| Crystal | Symmetry | System | Theory | Volume [Å³ per atom] | expt. |
|---|---|---|---|---|---|
| Ca2MgTe3 | P-3m1, No. 164 | - | r2SCAN | 30.4 | - |
| theta-MnN | - | +1.6% (001) biaxial strain | MACE-MPA-0 (machine-learned potential) | 9.3 | - |
| W2AlC | P6_3/mmc, No. 194 | -2.25% (10-10) biaxial strain | optB88-vdW | 13.0 | - |
| Mg2Cd3S3Te2 | R3m | +1.6% uniaxial strain along [11-20] | r2SCAN | 28.3 | - |
| Sc2AlN3 | Pmmm | - | LDA | 10.0 | - |
| B1 PbS | - | +1% uniaxial deformation along [110] | optB88-vdW | 28.2 | unstrained PbS (Fm-3m): volume = 25.91 Å³/atom (150 K, diffraction) |
| CsRb3Tl2In2Te4 | Pm, No. 6 | - | OFR2 | 41.2 | - |
| RhPt2Zn | Cmmm | -4.5% biaxial strain in the (001) plane | r²SCAN+SOC | 13.8 | - |
| alpha-Ge | - | 3 GPa | MS1 | 22.0 | Ge (Fd-3m) at ambient pressure: volume = 22.64 Å³/atom (298 K, diffraction) |
| Zr2P2S | I4/mmm | - | r2SCAN | 30.6 | - |
| Hf5Si | R32 | - | PET-OMat-S (machine-learned potential) | 20.8 | - |
| beta-NaFeO2-type ZnGeN2 | - | - | MACE-MPA-0 (machine-learned potential) | 11.8 | volume = 11.40 Å³/atom (diffraction) |